compound	space group	case	experimental value	method	remark	result
ScNbN2	P63/mmc	-	-	r²SCAN	-	net magnetization 0.00 μB per atom
lanthanum chromium osmium oxide La₄Cr₃Os₃O₁₈	Cm	-	-	r²SCAN	-	mass per unit volume 7.53 g cm⁻³; energy above the lowest-energy combination of other phases 54 meV atom⁻¹; cohesive energy 6.06 eV atom⁻¹
matlockite-type SrBrF	P4/nmm	-	-	HSE	-	computed lowest direct bandgap 6.47 eV
cesium cadmium iodide Cs₂CdI₄	Cmc2₁	-	-	r2SCAN+rVV10	-	computed band-gap energy 3.50 eV
Hf5Pb	P-62m	-	-	r²SCAN	-	ΔEf 0.00 eV atom⁻¹
GdW₂O₈H	Pc	-	-	r2SCAN+U	the magnetic order is undecided	net magnetization 0.58 μB per atom
intermetallic Ba₃Al₅	P6₃/mmc	-	-	r²SCAN	-	ΔEf -0.29 eV atom⁻¹
sodium silver copper oxide Na₃AgCu₂O₆	P1̄	-	-	HSE	-	computed band-gap energy 2.43 eV
calcite-type NiCO₃	-	-	density 4.3886 g/cm³ (X-ray density)	r2SCAN+rVV10	-	mass per unit volume 4.48 g cm⁻³; energy above the lowest-energy combination of other phases -140 meV atom⁻¹; cohesive energy 5.69 eV atom⁻¹
Sc₂RbNTe₂	P4/mmm	-	-	r2SCAN+rVV10	-	mass per unit volume 4.73 g cm⁻³; energy above the lowest-energy combination of other phases 183 meV atom⁻¹; cohesive energy 4.73 eV atom⁻¹
copper cobalt oxide Cu₄Co₅O₉	P1	-	-	r2SCAN+U	-	computed lowest direct bandgap 0.44 eV
cesium rubidium lutetium oxide CsRbLu₂O₄	Pnma	-	-	r²SCAN	-	clamped-ion permittivity ε∞ computed with the r2SCAN functional 3.75
HoOCl	P4/nmm	-	volume 16.68 Å³/atom (diffraction)	GGA-PBE	-	volume per atom 17.0 Å³ per atom
intermetallic Co₃Ni₃Pt₂	R3̄m	double counting: fixed, kelvin: 600	-	PBEsol+DMFT at 600 K with a fixed double counting	-	relative DMFT spectral weight of the magnetic ions at the poorer gap edge (taken as 0 for no gap or a gap set by a wide band) 0.0 %
P₂S₁₆	P1	-	-	r2SCAN+D4	-	net magnetization 0.00 μB per atom
thorium uranium sulfide ThUS₃	Pnma	-	-	GGA-PBE	-	net magnetization 0.00 μB per atom
CuY₂Te₃Cl	P3m1	-	-	r²SCAN	-	net magnetization 0.00 μB per atom
Ti₃Se₂S₂Br₄	P2/m	-	-	r²SCAN	-	ΔEf -1.36 eV atom⁻¹
sodium gadolinium bromide NaGdBr₄	P1̄	-	-	r2SCAN+rVV10	the magnetic order is undecided	maximum atomic magnetic moment μ_max 6.97 Bohr magnetons; net magnetization 0.46 T; energy of the lowest non-ferromagnetic order relative to the ferromagnetic state 0.0 meV per magnetic atom
MnFe2S4	R3m	-	-	r²SCAN	-	net magnetization 0.66 μB per atom
rubidium strontium niobium oxide RbSrNb₂O₆	P4/mmm	-	-	r²SCAN	-	volume per atom 13.1 Å³ per atom
AgAuS	P21	-	-	r²SCAN	-	ΔEf -0.13 eV atom⁻¹
intermetallic ScMgPd	P6̄2m	-	-	GGA-PBE	-	net magnetization 0.00 μB per atom
Co3B	Pnma	-	density 8.13 g/cm³ (orthorhombic, theoretical density)	GGA-PBE	-	mass per unit volume 8.31 g cm⁻³; energy above the lowest-energy combination of other phases 16 meV atom⁻¹; cohesive energy 5.51 eV atom⁻¹; electronic DOS g(EF) 0.92 per eV per atom